First-principles data

[HSE06@PBE] ordered W₀.₇₅Mo₀.₂₅O₃ [P4, no. 75], under biaxial strain of -2% in the (001) plane: calculated bandgap energy = 2.57 eV
[PBE] kesterite-type copper magnesium tin sulfide, under biaxial strain of +1% in the (001) plane: calculated bandgap energy = 0.24 eV [measured: Cu2MgSnS4 (I-4): band gap 1.55 eV (film, optical absorption)]
[PBE+D3] monoclinic cupric fluoride (remark: not the ground state): calculated bandgap energy = 0.00 eV
[PBE] Au₃Pd₂Pt₂Rh [P2/m, no. 10], under biaxial strain of -3% in the (001) plane: calculated bandgap energy = 0.00 eV
[PBEsol] GaBNAs [R3m, no. 160], at 2 gigapascals: calculated bandgap energy = 0.00 eV
[LDA] TiZrO4 [Pmmn]: calculated bandgap energy = 2.24 eV [measured: TiZrO4 (alloy, Pbcn): band gap 3.65 eV (diffuse reflectance at room temperature)]
[GW (G0W0@PBE)] AlGa₂As₃ [P3m1, no. 156], under uniaxial strain of +2% in the [112̄0] direction: calculated bandgap energy = 1.01 eV
[PBEsol] Ruddlesden–Popper bilayer strontium ruthenate [I4/mmm, no. 139], -4.5% [110] uniaxial strain, lateral dimensions fixed: calculated bandgap energy = 0.00 eV
[LDA] TaCuS₃ [Pnma, no. 62]: calculated bandgap energy = 0.41 eV [measured: band gap 1.24 eV (photoluminescence)]
[LDA] BN [P-6m2], -0.8% biaxial strain in the (0001) plane: calculated bandgap energy = 4.20 eV [measured: unstrained BN (P-6m2): optical gap 6.04 eV (deep-UV cryogenic micro-photoluminescence of the exciton)]
[PBE] SnHf₃O₈ [P2/m, no. 10], at 3 gigapascals: calculated bandgap energy = 3.09 eV
[HSE06] Ga₂In₄NSb₅ [P3m1, no. 156]: calculated bandgap energy = 0.00 eV
[GW (G0W0@PBE)] ordered Sn₀.₁Si₀.₄Ge₀.₅ [I4̄, no. 82], under uniaxial strain of +1% in the [001] direction: calculated bandgap energy = 0.85 eV
[AM05] InSc₆YN₈ [C2/m, no. 12], at 6 gigapascals: calculated bandgap energy = 0.30 eV
[GW (G0W0@PBEsol)] Ga₄ScYN₆ [Cm, no. 8]: calculated bandgap energy = 3.56 eV
[HSE06@PBE] BiSb₃Se₂Te₄, sheet, uniaxial strain of +0.5% parallel to the shortest primitive vector: calculated bandgap energy = 1.01 eV